At the HSE06 level, a neutral Y monovacancy (V_Y) in tetragonal YFeB (space group P4/nmm) (24-atom supercell, referenced to the pure elements) (remark: doubtful: it includes the strain energy of another functional's geometry) shows a formation energy E_f of 3.34 eV.

According to HSE06, a (100) slab of tetragonal LaPtPdGa2 (space group P4/nmm) (6.5 Å thin film) (remark: doubtful: it includes the strain energy of another functional's geometry) has a surface energy σ of 1.17 J/m^2.

At the PET-OMat-S (machine-learned potential) level, Ga substituting for Ge in La2Ir4GeAs3 (space group P-4m2) (1 in 4) shows a ΔE_sub of 0.10 eV.

According to r2SCAN, a (100) slab of orthorhombic WIr3 (space group Pmmn) (8.7 Å thin film) has a computed VBM–CBM gap of 0.00 eV.

At the N12 level, a Sb-on-Sn substitution (Sb_Sn) in inverse perovskite Ca3SnO (1 of 8 replaced) (remark: doubtful) shows a M_tot per cell of 0.001 μ_B and a highest spin moment of any atom of 0.000 μ_B.

At the SCAN level, Ta3Nb4C3N4 (space group P3m1) shows an electronic DOS in a window of about ±0.4 eV centered on the Fermi energy of 0.441 states/eV per atom.

At the N12 level, a (110) slab of monoclinic MnGa2O4 (space group C2/m) (11.5 Å thin film) (remark: not the ground state) shows a valence band maximum below the vacuum level of 4.18 eV.

According to PET-OMat-S (machine-learned potential), the neutral P self-interstitial (P_i) in monoclinic RbGaP (space group C2/m) (36-atom supercell, referenced to the pure elements) has a formation energy E_f of 1.08 eV.

According to r2SCAN, rhombohedral Ti2InN (space group R-3m) has a lattice parameter a of 3.069 Å and a lattice constant c of 21.11 Å.

At the MS-B86bl level, a Mg-on-Ag substitution (Mg_Ag) in cubic AgCu4Bi (space group F-43m) (1 of 4 replaced) shows a ΔE_sub of -0.86 eV.

At the HSE06 level, orthorhombic YTa2N4 (space group Cmcm) shows an electronic DOS in a window of about ±0.4 eV centered on the Fermi energy of 0.113 states/eV per atom.

According to PBEsol+SOC, Zn substituting for Co in Ir2CoNi (space group I4/mmm) (20% Zn) (remark: doubtful) has a M_tot per cell of 2.756 μ_B.

According to PET-OMAD-S (machine-learned potential), MgGeN2 (space group I-42d) has a modulus of rigidity (Hill average) of 76.63 GPa, an E_VRH of 196.6 GPa, a single-crystal elastic constant C11 of 238.2 GPa, a single-crystal elastic constant C12 of 94.95 GPa, a single-crystal elastic constant C13 of 131.6 GPa and a single-crystal elastic constant C33 of 172.4 GPa.

According to r2SCAN, a (100) slab of tetragonal CaPdAuAg (space group I-4m2) (8.3 Å thin film) has a surface energy σ of 0.92 J/m^2.

At the HSE06 level, Co6NiPd (space group Pmm2) (remark: doubtful: the cells may be in different spin or electronic states, so their differences needn't come from the stated change) shows a net spin moment of 1.54 μ_B/atom.

According to r2SCAN, a Mg-on-Al substitution (Mg_Al) in monoclinic Li5AlS4 (space group P2_1/m) (1 of 4 replaced) has a lattice parameter a of 6.163 Å, a b-axis length of 7.889 Å, a lattice constant c of 6.869 Å, an average nearest-neighbor distance at the 4-coordinate dopant site of 2.419 Å and a volume change per atom of 0.317 %.

At the HSE03 level, a (11-20) slab of rhombohedral BeCd2ZnS4 (space group R3m) (9.6 Å thin film) shows a valence band maximum below the vacuum level of 6.44 eV.

At the MEAM (force field) level, a (001) slab of tetragonal Fe2Pt (space group I4_1/amd) (5.6 Å thin film) shows a surface energy σ of 2.82 J/m^2.

At the PBEsol level, rhombohedral Ti2In2N (space group R-3m) shows a K0 of 113 GPa.

According to PBEsol, Ru substituting for Ni in B2 NiAl (space group Pm-3m) (1 in 16) has an electronic DOS in a window of about ±0.4 eV centered on the Fermi energy of 0.447 states/eV per atom.

According to PBEsol, the (110) surface of HfTi3C2N2 (space group P4mm) (10.9 Å film) has an electronic DOS in a window of about ±0.2 eV centered on the Fermi energy of 0.275 states/eV per atom.

According to PBEsol, a neutral Ti interstitial in Ti7Co3 (space group P63mc) (40-atom cell, Ti-rich) has a formation energy E_f of 1.17 eV.

According to DSH, P substituting for O (site 2 of 3) in ScAu3O6 (space group P-1) (5.56% P) has a computed largest gap near EF of 2.028 eV, a computed energy gap between occupied and unoccupied states of 2.028 eV, a M_tot per cell of 1 μ_B and a highest spin moment of any atom of 0.417 μ_B.

At the r2SCAN level, a N-on-C substitution (N_C) (site 1 of 4) in monoclinic Ge11SiC4 (space group Pm) (1 of 8 replaced) shows a lattice parameter a of 8.418 Å, a b-axis length of 3.636 Å, a lattice constant c of 8.694 Å, an average nearest-neighbor distance at the 4-coordinate dopant site of 2.093 Å and a volume change per atom of 0.439 %.

According to PBEsol, orthorhombic TiNb5Co4Ni2 (space group Imm2) (remark: doubtful: the cell and its end members may not have kept one structure) has a formation energy referenced to the Immm phases of TiNb5Co6 and TiNb5Ni6 of 4.966 meV per atom.

According to PBEsol, Ni substituting for Pd in HfPdCuIn (space group F-43m) (1 in 8) has an electronic DOS in a window of about ±0.4 eV centered on the Fermi energy of 0.397 states/eV per atom.

At the r2SCAN level, a neutral Ca monovacancy (V_Ca) in orthorhombic CaLaCuTe3 (space group Cmcm) (supercell size: 36 atoms) shows an average nearest-neighbor outward relaxation at the defect site of 0.026 Å and a largest atomic shift in the host crystal of 0.088 Å.

At the HSE12s level, a neutral N monovacancy (V_N) (next to 4 Ga) in trigonal Ga3BN2P2 (space group P3m1) (supercell size: 32 atoms) shows an electronic DOS in a window of about ±0.4 eV centered on the Fermi energy of 0.083 states/eV per atom.

According to HSE06, trigonal Sc3AsS2 (space group P-3m1) has an electronic DOS in a window of about ±0.2 eV centered on the Fermi energy of 0.352 states/eV per atom.

At the r2SCAN level, Al2SiGeO6 (space group P31m) shows a hole eff. mass (directional harmonic avg.) of 0.792 m_0, a modulus of rigidity (Hill average) of 86.87 GPa, an E_VRH of 219.4 GPa, a formation energy referenced to the P-31m phases of AlGeO3 and AlSiO3 of -12.81 meV per atom, a Hill-averaged Poisson ratio of 0.263 and a longitudinal wave velocity of the polycrystalline aggregate of 8.524 km/s.

According to r2SCAN, P substituting for Te in Cd8S5SeTe2 (space group Pmm2) (1 in 4) has a lattice parameter a of 4.222 Å, a b-axis length of 8.522 Å, a lattice constant c of 12.21 Å, an average nearest-neighbor distance at the 4-coordinate dopant site of 2.519 Å and a volume change per atom of -2.149 %.

According to PBEsol, L21 FeCo2Ga has a lattice parameter a of 5.636 Å, a ρ of 9.030 g/cc, a ⟨dNN⟩ of 2.441 Å and a minimum atomic pair distance r_min of 2.441 Å. In the lab, it shows a = 5.737 Å.